Calculated properties

Calculations on breithauptite (NiSb) (starting from the P63/mmc structure) with DFT (r2SCAN) yield an atomic volume of 17.1 Å3/atom. As measured, it has a volume of 17.22 Å³/atom (diffraction).

With DFT (LDA), we obtain for NiSnCl₆ in R3 a magnetization M of 0.25 μB per atom.

With DFT (LDA), we obtain for rocksalt VO (+1.5% (110) biaxial strain) a magnetization M of 0.00 μB per atom.

Calculations on TiSiC₂ in P3m1 (P3m1 ordering, 25% unlike pairs) with DFT (PBEsol) (remark: doubtful: it includes the strain energy of another functional's geometry) yield a relative energy E_rel (reference: P63mc ordering) of -47.84 meV atom⁻¹.

With r2SCAN+D3(BJ), we obtain for Mo₂SSe₂Te in P2₁/m (+1.2% (001) biaxial strain) a hole effective mass (harmonic mean over directions) of 0.998 m₀, a strain energy Es of 3.679 meV atom⁻¹ and an average in-plane normal stress (+ tensile, − compressive) of 2.365 GPa.

With SevenNet-0 (machine-learned potential), we obtain for YScAl₂N₄ in P2/m a lowest optical-branch frequency at the BZ center (negative for an imaginary mode) of 114.8 cm⁻¹.

Calculations on BiTaO₄ in P4̄m2 with hybrid DFT (HSE06) yield a theoretical Eg^dir of 2.453 eV. Experiment gives BiTaO4 (P-1) a band gap of 2.77 eV (powder, UV-visible diffuse reflectance).

With DFT (PBE), we obtain for CsBa₂AsBr₂ in P6̄m2 (-0.75% (0001) biaxial strain) an atomic volume of 41.7 Å3/atom.

With MACE-MPA-0 (machine-learned potential), we obtain for Pb2HfSnO6 in Pmm2 a lowest optical-branch frequency at the BZ center (negative for an imaginary mode) of -62.03 cm⁻¹.

Calculations on PdNi in Imma with SevenNet-l3i5 (machine-learned potential) yield a polycrystalline shear wave velocity of 2.493 km s⁻¹ and a Debye temperature from elastic wave velocities of 350.4 K.

Calculations on Pd₄SiGe₃ in Pm with MACE-MPA-0 (machine-learned potential) (remark: without LO-TO splitting) yield a highest optical phonon frequency at Γ of 290 cm⁻¹.

Calculations on PtNi3Si8 in Cmmm with DFT (PBEsol) yield a density of electronic states g(E) within roughly 0.4 eV on either side of the Fermi level of 0.297 states/eV per atom.

With DFT (PBE), we obtain for γ′-Ni3Al in Pm-3m (at 12 GPa) a density of electronic states g(E) within roughly 0.2 eV on either side of the Fermi level of 0.875 states/eV per atom, an average band velocity magnitude at EF of 2.429 10⁵ m/s, a spin polarization around the Fermi energy of -31.66 % and a largest single-site spin moment (m_max) of 0.224 μB. Experiment gives Ni3Al (cubic Cu3Au type (L1_2), Pm-3m) at ambient pressure an ordered moment of 0.075 μB (for Ni, magnetisation).

Calculations on a two-dimensional (2D) nanosheet of Sr₂CuO₂I₂ (in-plane strain: -1%, biaxial) with PBE+D3(BJ) yield an E_vac − EF of 5.95 eV.

With DFT (PBE), we obtain for Ni₃Cu₃Sn₂ in R3̄m (20 GPa) an atomic volume of 12.3 Å3/atom.

Calculations on rhombohedral perovskite LaAlO₃ with DFT (PBE) yield an atomic volume of 11.2 Å3/atom. In experiments on it, the volume is 10.85 Å³/atom (diffraction).

With DFT (LDA), we obtain for Pb2SSe in R-3m (remark: without LO-TO splitting) a highest optical phonon frequency at Γ of 197 cm⁻¹.

With DFT (r2SCAN), we obtain for AuInI₄ in R3̄m a density of electronic states g(E) within roughly 0.4 eV on either side of the Fermi level of 0.780 states/eV per atom.

Calculations on Cu₂InAlO₄ in P3̄m1 (-2% (101̄0) biaxial strain) with HSEsol yield a theoretical Eg^dir of 3.465 eV.

Calculations on NdAu₂Ge₂ in I4/mmm (with the lattice vectors of NdAu₂Si₂) with DFT (PBEsol) yield a theoretical band gap of 0.00 eV.

With DFT (PBE), we obtain for AgTlTe in Pnma a longest Ag–neighbour distance in the first coordination sphere of 3.624 Å.

Calculations on ZrPtAs2Cl2 in P2/m with r2SCAN+D3(BJ) yield a theoretical band gap of 0.00 eV.

With DFT (LDA), we obtain for GeSi₃O₈ in C2 (-2% [001] uniaxial strain) an atomic volume of 12.7 Å3/atom.

With PET-OMat-S (machine-learned potential), we obtain for B1 NaCl (+3% [111] uniaxial strain) an atomic volume of 23.4 Å3/atom. Experiment gives unstrained NaCl (Fm-3m) a volume of 22.19 Å³/atom (diffraction).